Simulation summary

DFT-PBEsol predicts that GaLaOSe₂ in Aem2 has a calculated electronic band gap of 0.9 eV.
BEEF-vdW gives CuAg₂Ca₃ in Cmmm a calculated electronic band gap of 0.0 eV.
rev-vdW-DF2 predicts that rock-salt CaO in Fm-3m has a calculated electronic band gap of 3.7 eV. Experiment gives it a band gap of 7.0 eV (NaCl type, approximate value).
DFT-r2SCAN gives strontium arsenide in P3̄m1 (remark: doubtful: it relaxed to a cell whose proportions differ from the given one's by over 8%) a calculated electronic band gap of 1.3 eV.
DFT-HSE06 predicts that Lu₃MgO in Pm3̄m (+3% isotropic strain within the (111) plane) has a calculated electronic band gap of 0.0 eV.
DFT-r2SCAN gives NaRb₂AsF₆ in Fm3̄m a calculated electronic band gap of 5.0 eV.
PBEsol+DMFT gives vanadium(III) sulfide in R3̄c (external pressure of 2 GPa) a calculated electronic band gap of 0.0 eV.
HSE12s gives AlIn₂Sc in P4/mmm (lattice parameters set to YIn₂Al values) a calculated electronic band gap of 0.0 eV.
r2SCAN+SOC predicts that AlPtHf in P6₃/mmc (lattice parameters set to TiPtAl values) has a calculated electronic band gap of 0.0 eV.
CAM-B3LYP gives ordered Ge₀.₆Si₀.₄ in R3̄m (+3% isotropic strain within the (0001) plane) a calculated electronic band gap of 3.0 eV. When Ge0.6Si0.4 (alloy, amorphous) is measured, the optical gap is 1.53 eV (film, hydrogenated (about 10 at.% H), E04 gap (absorption 10^4 cm-1), photothermal deflection spectroscopy).
rSCAN predicts that HgMg₃S₃Te in Pmm2 has a calculated electronic band gap of 1.1 eV.
r2SCAN+rVV10 gives PbFrF₃ in Pm3̄m a calculated electronic band gap of 3.1 eV.
DFT-HSE06 gives HgSn₃Pb₂Se₆ in Cm a calculated electronic band gap of 0.8 eV.
DFT-HSE06 gives ordered AlP₀.₂₅Sb₀.₇₅ in P4̄m2 a calculated electronic band gap of 1.5 eV.
DFT-HSE06 predicts that Ba₃S₂Se in P3̄m1 has a calculated electronic band gap of 3.0 eV.
evGW0@r2SCAN gives BaBiO2Br in I4mm a calculated electronic band gap of 2.9 eV.
r2SCAN+SOC predicts that GaNi₃La₂ in P6̄m2 has a calculated electronic band gap of 0.0 eV.
HSEsol predicts that LiNa₂As in P6₃/mmc has a calculated electronic band gap of 1.1 eV.
WC gives Pt₂KCs₃H₄ in P4̄m2 (lattice parameters set to KRb₃Pt₂H₄ values) a calculated electronic band gap of 1.6 eV.
DFT (LDA) gives 6R-lead iodide a calculated electronic band gap of 1.9 eV. Experiment gives PbI2 (P-3m1) a band gap of 2.32 eV (298 K, direct).
TM predicts that AlInSc₂N₄ in Cmmm has a calculated electronic band gap of 1.0 eV.
SOGGA11-X predicts that Sn₂PbZnP₃Sb in P1 (+0.5% isotropic strain within the (100) plane) has a calculated electronic band gap of 1.8 eV.
DFT-PBEsol gives tetragonal zircon bismuth vanadate (under uniaxial strain of -0.8% in the [100] direction) a calculated electronic band gap of 2.5 eV.
GFN1-xTB (tight binding) gives carbon in R3̄m (under uniaxial strain of +3.6% in the [0001] direction) a calculated electronic band gap of 0.0 eV. When unstrained C (diamond) is measured, the band gap is 5.5 eV (indirect, CVD diamond, EELS).
DFT-HSE06 predicts that Ru₂C in Pnnm (lattice parameters set to Co₂C values) has a calculated electronic band gap of 0.0 eV.
DFT-HSE06 gives SrUO4 in R-3m a calculated electronic band gap of 3.6 eV.
DFT-HSE06 predicts that Ga₂ZrLuLa in I4̄m2 (external pressure of 8 GPa) has a calculated electronic band gap of 0.0 eV.
DFT-HSE06 predicts that scheelite-type LuVO4 in I41/a (+3% shear strain between [100] and [001]) has a calculated electronic band gap of 4.2 eV. Measurements on LuVO4 (I41/amd) find an optical gap of 3.76 eV (at an unstated temperature, by optical absorption, on a single crystal).
DFT-HSE06 predicts that CdHgSeTe in I212121 has a calculated electronic band gap of 0.6 eV.
DFT-PBEsol predicts that Sn₂PbCd₃Se₄Te₂ in C2 (remark: doubtful: it relaxed to a cell whose proportions differ from the given one's by over 8%) has a calculated electronic band gap of 0.0 eV.
DFT-r2SCAN predicts that TiCdBr₆ in R3̄ has a calculated electronic band gap of 1.4 eV.
GFN1-xTB (tight binding) gives SnGe3Si6 in Imm2 (+3% biaxial strain in the (100) plane, other dimensions held) (remark: doubtful: the gap is so narrow that the bands may be crossed or inverted) a calculated electronic band gap of 0.1 eV.